Computed values

[DFT (r2SCAN)] C2KO6Yb (R-3, no. 148): calculated Eg^dir = 0.75 eV
[DFT (PBE)] Y2ZrAs2 (P4/mbm): heat of formation = -1.13 eV per atom
[DFT (r2SCAN)] NiP4Si (P2/m, no. 10): cell volume per atom = 15.0 A^3/atom
[hybrid DFT (HSE06)] magnesium fluoride (I4/m, no. 87): cell volume per atom = 13.6 A^3/atom [experiment: MgF2 (P42/mnm): volume = 10.88 Å³/atom (diffraction)]